Compound; Symmetry; System; Functional; Result; lab value
AgInSnTe3Se; P1; -; r2SCAN; effective mass of electrons 0.13 mₑ; -
HgIn4Sb4S; R3m, rhombohedral; +2% uniaxial strain along [1-100]; HSE12; volume 33.5 Å³/atom; -
dreyerite (BiVO4); -; +1.5% uniaxial strain along [001]; revTPSS; volume 14.6 Å³/atom; unstrained BiVO4 (I41/amd): volume = 14.63 Å³/atom (diffraction)
Zr3Ti3Ge2P; P-62m, hexagonal; -; MACE-MPA-0 (machine-learned potential); "isotropic shear modulus μ (Hill approximation) 88.56 GPa; modulus of elasticity (Hill average) 220.7 GPa; C11 260.8 GPa; C12 93.99 GPa; C13 99.06 GPa; C33 205.8 GPa"; -